Computed values

compound, symmetry, case, experiment, functional, remark, result
scheelite-type YVO4, I4_1/a, -, YVO4 (I41/amd): volume = 13.28 Å³/atom (diffraction), SG4, -, volume 12 Å^3/atom
PdAuAgGa, I-4m2, -, -, DFT (PBEsol), doubtful: the cell is unstable against strain in DFT, single-crystal elastic constant C11 124.9 GPa; single-crystal elastic constant C12 194.2 GPa; single-crystal elastic constant C13 140.3 GPa; single-crystal elastic constant C33 171.7 GPa; single-crystal elastic constant C44 36.22 GPa
ordered CsFe2Se1.5S0.5, Amm2, -, -, r2SCAN meta-GGA, -, Debye temperature (elastic) 313.6 K
ScAlN2, R3m, -, -, HSE06 hybrid DFT, -, computed energy band gap 3.9 eV
ordered KNa0.5Li0.5S0.5Se0.5, Pmm2, "biaxial ε∥ = +1%, (100) plane", -, r²SCAN+D3(BJ), -, computed minimum direct band gap 3.207 eV
Heusler FeCo2Ge, -, under uniaxial strain of +2.4% in the [110] direction, -, DFT-LDA, -, computed energy band gap 0.0 eV
MgTaAu2, Pmmm, on the lattice of MgTaIr2, -, HSE03+SOC, -, density of states N(E) averaged over approximately EF ± 0.2 eV 0.498 states/eV per atom; avg. Fermi velocity vF 5.477 10⁵ m/s
NbPd2Al, P4/mmm, at 6 GPa, -, DFT-LDA, -, density of states N(E) averaged over approximately EF ± 0.2 eV 0.574 states/eV per atom; avg. Fermi velocity vF 4.799 10⁵ m/s
SrNa2SiS3Se, Cm, -, -, rev-vdW-DF2, -, computed minimum direct band gap 2.805 eV
Fe3NiCo2, Cmmm, lattice fixed to that of Fe3PtCo2, -, DFT (PBEsol), -, total magnetic moment per atom 1.9 Bohr magnetons per atom
Ba2Zn2Al, Immm, lattice fixed to that of Sr2Zn2Al, -, HSE06 hybrid DFT, -, computed energy band gap 0.0 eV
Ba3V2O8, R-3m, -, "optical gap = 4.0 eV (rhombohedral, fundamental absorption boundary, optical absorption)", revPBE0, -, computed energy band gap 6.3 eV
TiAg, P-3m1, 2 + 2 superlattice, -, DFT (PBEsol), -, mass per unit volume 7.743 g/cm³; nearest-neighbor distance averaged over all atoms 2.804 Å; length of lattice vector a 2.889 Å; lattice parameter c 9.240 Å; mean bond length at the Ti site for 12-fold coordination 2.846 Å; mean bond length at the Ag site for 12-fold coordination 2.893 Å
ordered MgNi2As0.5P1.5, Amm2, -, -, DFT-LDA, -, volume 13 Å^3/atom
Nb3Mo5, C2, -, -, DFT (PBEsol), -, lowest optical-branch frequency at the BZ center (negative for an imaginary mode) 171.7 1/cm; electron-phonon coupling strength λ 0.263; mean free path of electrons at room temperature 16.44 nm
VWS2Te2, P3m1, lattice fixed to that of NbWS2Te2, -, r2SCAN meta-GGA, -, density of states N(E) averaged over approximately EF ± 0.2 eV 0.144 states/eV per atom; degree of spin polarisation around EF 66.88 %; largest atomic spin magnetic moment 1.144 μ_B
W2CoNi, Pmm2, lattice fixed to that of W2RuNi, -, r2SCAN meta-GGA, -, "nearest-neighbor distance averaged over all atoms 2.651 Å; ⟨dNN⟩ (Co site, 12-fold coordination) 2.697 Å"
ordered LuZnAl2Si0.5Ge0.5, Amm2, -, -, PET-OMat-S (machine-learned potential), -, lowest optical-branch frequency at the BZ center (negative for an imaginary mode) 46.67 1/cm
LaNiSb, F-43m, -, -, DFT (PBEsol), without LO-TO splitting, highest Γ-point phonon frequency 165 1/cm
Sn2In2Te5, Cm, -, -, HSE06 hybrid DFT, -, computed energy band gap 0.0 eV
Mg6ZnO7, I4/mmm, "biaxial ε∥ = +1.6%, (110) plane", -, r2SCAN meta-GGA, -, average lattice thermal conductivity at room temperature 18.40 W/mK; lattice thermal conductivity κ⊥ (normal to c) at room temperature 21.92 W/mK; orientation-averaged phonon thermal conductivity at room temperature for isotopically pure material 19.22 W/mK
AgNi2AlO4, I-42m, lattice fixed to that of AgZn2AlO4, -, r2SCAN meta-GGA, "doubtful: the run may have ended in a false, metastable or unconverged electronic or spin state", lowest optical-branch frequency at the BZ center (negative for an imaginary mode) -1347 1/cm
HfPt2Cu, I4/mmm, -, -, SevenNet-0 (machine-learned potential), -, GH 40.18 GPa; VRH Young's modulus 113.5 GPa; single-crystal elastic constant C11 245.5 GPa; single-crystal elastic constant C12 212.7 GPa; single-crystal elastic constant C13 180.2 GPa; single-crystal elastic constant C33 305.1 GPa
YTlPbI6, P312, -, -, HSE06 hybrid DFT, doubtful, conduction-band effective mass 1.75 m0